Computed values

Calculations on tetragonal La₂NiSiSe₆ (P4/mmm, No. 123) (at 5 GPa) with PBEsol yield a density of states within about 0.2 eV of the Fermi energy of 0.396 states/eV per atom. Calculations on trigonal AsAlN₂ (P3m1, No. 156) (lattice parameters set to InAlN₂ values) with PBEsol yield a density of states within about 0.2 eV of the Fermi energy of 0.250 states/eV per atom. With r²SCAN, we obtain for hexagonal KSnAsCl₂ (P6̄m2, No. 187) a density of states within about 0.2 eV of the Fermi energy of 0.741 states/eV per atom. Calculations on HgZnSbI (P3m1) (on the lattice of HgZnAsI) with PBE yield a density of states within about 0.2 eV of the Fermi energy of 0.121 states/eV per atom. Calculations on tetragonal ZnSiSb₂ (P4/mmm, No. 123) (lattice parameters set to ZnSiBi₂ values) with LDA yield a density of states within about 0.2 eV of the Fermi energy of 0.516 states/eV per atom. Calculations on orthorhombic BaNiOSe (Cmcm, No. 63) (uniaxial strain ε = +0.5% along [100]) with PBE yield a density of states within about 0.2 eV of the Fermi energy of 0.690 states/eV per atom, an E_strained − E_unstrained of 0.042 meV/atom and a tension-positive uniaxial stress of 0.367 GPa. Calculations on hexagonal Au₂AgSn (P6̄m2, No. 187) ((0001) in-plane biaxial strain of +2%, no out-of-plane cell relaxation) with LDA yield a density of states within about 0.2 eV of the Fermi energy of 0.512 states/eV per atom, an E_strained − E_unstrained of 10.26 meV/atom and an average in-plane stress (tensile positive) of 3.672 GPa. Calculations on tetragonal zirconium trialuminide with PBE yield a density of states within about 0.2 eV of the Fermi energy of 0.272 states/eV per atom, an arithmetic mean of the Voigt and Reuss shear moduli of 84.22 GPa, a VRH Young's modulus of 198.5 GPa, a c11 of 209.3 GPa, a c12 of 64.88 GPa and a c13 of 44.08 GPa. Measurements on it find a Young's modulus of 196 GPa (tetragonal), a C11 of 208.8 GPa (295 K), a C12 of 70.5 GPa (295 K) and a C13 of 49.1 GPa (295 K). With optB88-vdW, we obtain for monoclinic Ta₂Nb₂AsP₃ (Cm, No. 8) ((010) in-plane biaxial strain of +1.2%) (remark: doubtful) a density of states within about 0.2 eV of the Fermi energy of 0.137 states/eV per atom. Calculations on CoNiCu2 (Pmm2) with PBEsol yield a density of states within about 0.2 eV of the Fermi energy of 1.061 states/eV per atom, a mean Fermi speed of 2.461 10⁵ m/s, a spin polarization ratio near the Fermi energy of -62.85 % and a highest spin moment of any atom of 1.658 μ_B. With revTPSS, we obtain for monoclinic PtGeSb₂TeSe₄ (Cm, No. 8) a density of states within about 0.2 eV of the Fermi energy of 0.443 states/eV per atom. With PBEsol, we obtain for tetragonal Sc₆CdB₂Sb (P4/mmm, No. 123) (uniaxial strain ε = +2.4% along [001]) a density of states within about 0.2 eV of the Fermi energy of 0.692 states/eV per atom, an E_strained − E_unstrained of 5.825 meV/atom and a tension-positive uniaxial stress of 4.017 GPa. With PBEsol, we obtain for monoclinic PtPdNi₂Ge₄ (Pm, No. 6) a density of states within about 0.2 eV of the Fermi energy of 0.315 states/eV per atom. Calculations on monoclinic TaPtSe₄ (P2/m, No. 10) (at 3 GPa) with PBE+D3(BJ) yield a density of states within about 0.2 eV of the Fermi energy of 0.581 states/eV per atom. With r²SCAN, we obtain for hexagonal ordered Ru₂Ge₀.₅Si₀.₅ (P6̄m2, No. 187) a density of states within about 0.2 eV of the Fermi energy of 0.890 states/eV per atom, a spin polarization ratio near the Fermi energy of -47.72 % and a highest spin moment of any atom of 1.031 μ_B. With PBE, we obtain for orthorhombic PdAuSn₈ (C222, No. 21) ((100) in-plane biaxial strain of +3%, no out-of-plane cell relaxation) (remark: doubtful) a density of states within about 0.2 eV of the Fermi energy of 0.476 states/eV per atom and an E_strained − E_unstrained of 15.20 meV/atom. Calculations on trigonal V₃Co₂NiSi₃ (P3m1, No. 156) (uniaxial strain ε = +1.6% along [11̄00]) with LDA yield a density of states within about 0.2 eV of the Fermi energy of 0.582 states/eV per atom and a highest spin moment of any atom of 0.000 μ_B. With PBEsol, we obtain for orthorhombic NaAuCl₂ (Amm2, No. 38) a density of states within about 0.2 eV of the Fermi energy of 0.094 states/eV per atom. With PBEsol, we obtain for orthorhombic ordered Cd₀.₃₇₅Zn₀.₆₂₅ (Pmm2, No. 25) (at 3 GPa) a density of states within about 0.2 eV of the Fermi energy of 0.252 states/eV per atom. Calculations on trigonal ordered W₀.₅Mo₀.₅N (P3m1, No. 156) with PBEsol yield a density of states within about 0.2 eV of the Fermi energy of 0.339 states/eV per atom. Calculations on rhombohedral TiCrCSi (R3m, No. 160) (uniaxial strain ε = -3% along [0001]) with rSCAN yield a density of states within about 0.2 eV of the Fermi energy of 0.792 states/eV per atom and a mean Fermi speed of 2.387 10⁵ m/s. With PBEsol, we obtain for orthorhombic LaGaSb₂ (C222₁, No. 20) (remark: doubtful) a density of states within about 0.2 eV of the Fermi energy of 0.229 states/eV per atom. With r²SCAN, we obtain for Zr2TiPdSi4 (Pm) (+2.4% biaxial strain in the (010) plane) a density of states within about 0.2 eV of the Fermi energy of 0.516 states/eV per atom, an E_strained − E_unstrained of 10.15 meV/atom and an average in-plane stress (tensile positive) of 3.904 GPa. Calculations on trigonal MoSiC₂ (P3m1, No. 156) with SCAN yield a density of states within about 0.2 eV of the Fermi energy of 0.283 states/eV per atom and a mean Fermi speed of 3.655 10⁵ m/s. Calculations on orthorhombic B₄N₃Sb (Imm2, No. 44) with PBE+D3 yield a density of states within about 0.2 eV of the Fermi energy of 0.293 states/eV per atom. With PBE, we obtain for LaRu3Si2 (P6/mmm) a density of states within about 0.2 eV of the Fermi energy of 0.930 states/eV per atom. With AM05, we obtain for monoclinic MnNbSi₂ (P2₁, No. 4) a density of states within about 0.2 eV of the Fermi energy of 0.705 states/eV per atom, a spin polarization ratio near the Fermi energy of -4.43 % and a highest spin moment of any atom of 0.921 μ_B. With PBEsol, we obtain for tetragonal Ba₂TaRuO₆ (P4/mmm, No. 123) (uniaxial strain ε = -3% along [100]) a density of states within about 0.2 eV of the Fermi energy of 0.388 states/eV per atom and a highest spin moment of any atom of 0.035 μ_B. With r²SCAN, we obtain for hexagonal CoCu (P6̄m2, No. 187) a density of states within about 0.2 eV of the Fermi energy of 0.580 states/eV per atom, a mean Fermi speed of 4.892 10⁵ m/s, a spin polarization ratio near the Fermi energy of -53.70 % and a highest spin moment of any atom of 1.982 μ_B. Calculations on TaMoIr3Co3 (Amm2) (+0.75% biaxial strain in the (010) plane) with PBEsol yield a density of states within about 0.2 eV of the Fermi energy of 0.735 states/eV per atom, an E_strained − E_unstrained of 2.763 meV/atom and an average in-plane stress (tensile positive) of 4.620 GPa. Calculations on rhombohedral In₂NSb (R3m, No. 160) with PBEsol yield a density of states within about 0.2 eV of the Fermi energy of 0.358 states/eV per atom. With SCAN, we obtain for hexagonal Rb₂CdHfSe₄ (P6̄m2, No. 187) a density of states within about 0.2 eV of the Fermi energy of 0.507 states/eV per atom.